Au1 Ca1 Pd1 Zn1 (space group R3m, No. 160) by PET-MAD-S 1.6 (machine-learned potential) → formation energy per atom -0.63 eV/atom
Li1 N1 Te1 Th1 (space group R-3m, No. 166) by DFT (PBEsol) (remark: doubtful) → ε_s 17.0
B1 Co1 (space group Pnma, No. 62) by HISS → lowest zone-centre optic mode frequency (negative when imaginary) 198.8 cm⁻¹
Cd2 K2 S1 Se2 (space group C2/m, No. 12) by DFT (PBEsol) (remark: without LO-TO splitting) → ω_max(Γ) 335 cm⁻¹
S1 Te5 Zn6 (space group Cm, No. 8), -1% equibiaxial strain in (001) by PBEsol+D3 → calculated direct band gap 0.914 eV
Pb5 Si3 (space group Cm, No. 8) by WC → density of electronic states g(E) within roughly 0.2 eV on either side of the Fermi level 0.175 states/eV per atom
Mo1 Ta5 (space group Cmmm, No. 65) by rVV10 → density of electronic states g(E) within roughly 0.2 eV on either side of the Fermi level 1.113 states/eV per atom
La3 O1 Sn1 (space group Imm2, No. 44) by DFT (PBEsol) → isotropic aggregate V_P 3.520 km s⁻¹, S-wave velocity of the polycrystalline material 1.783 km s⁻¹, θ_D^el 198.6 K
beta-HfMo2O8, +1% equibiaxial strain in (001) by r2SCAN meta-GGA (remark: without LO-TO splitting) → ω_max(Γ) 1026 cm⁻¹
Sr2Mn4PbGe3 (space group Amm2) by PET-OMat-S (machine-learned potential) → formation energy per atom -0.18 eV/atom
wurtzite AlN (space group P63mc), +4.5% shear strain between [1-100] and [11-20] by PET-OMat-S (machine-learned potential) → total energy per atom referenced to zero strain 8.333 meV atom⁻¹, shearing stress 5.570 GPa
B2 Ge1 Mg1 N4 (space group I-42m, No. 121), -1.2% uniaxial deformation along [100] by DFT (PBEsol) → ε_s 11.2
Al1 Cu1 Ni1 Ta1 (space group F-43m, No. 216) by EAM (force field) (remark: without LO-TO splitting) → ω_max(Γ) 260 cm⁻¹
Al1 Ga2 Te3 (space group C2/m, No. 12), +1.2% uniaxial deformation along [010] by r2SCAN+D3(BJ) → lowest zone-centre optic mode frequency (negative when imaginary) 42.04 cm⁻¹
RuGaGe (space group F-43m) by HISS → density of electronic states g(E) within roughly 0.2 eV on either side of the Fermi level 0.468 states/eV per atom, avg. Fermi velocity v_F 8.492 10⁵ m/s
NbTaAl6 (space group P4/mmm) by r2SCAN meta-GGA → average volume per atom 15.7 Å³/atom
B1 N1 (space group F-43m, No. 216), under +3% shear between [110] and [001] by revM11 → calculated direct band gap 15.48 eV; vs experiment: B1 N1 (hexagonal (layered), P63/mmc): smallest direct gap 6.42 eV (film, 300 K, photocurrent excitation spectroscopy)
As2 Ca1 Rb2 Sr1 (space group P-4m2, No. 115) by DFT (PBEsol) → average volume per atom 36.2 Å³/atom
As1 In1 Se1 Zn1 (space group R3m, No. 160), -1% equibiaxial strain in (0001) by r2SCAN meta-GGA → average volume per atom 25.5 Å³/atom
O1 Zn1 (space group F-43m, No. 216) by r2SCAN meta-GGA → calculated bandgap energy 1.12 eV; vs experiment: band gap 3.27 eV (zinc blende)
Ga2PSb (space group C2/m) by LDA (VWN) → density of electronic states g(E) within roughly 0.2 eV on either side of the Fermi level 0.419 states/eV per atom, avg. Fermi velocity v_F 9.411 10⁵ m/s
Al4 As3 Sb1 (space group Pmm2, No. 25) by r2SCAN meta-GGA → longest Al–neighbour distance in the first coordination sphere 2.640 angstrom
Gd3 Na2 Rb1 S6 (space group C2/m, No. 12) by B1WC → largest local magnetic moment (spin contribution) 6.846 μB
Br1 Cl3 Li2 Na2 (space group P4/mmm, No. 123) by MACE-MPA-0+D3(BJ) (machine-learned potential) → θ_D^el 333.5 K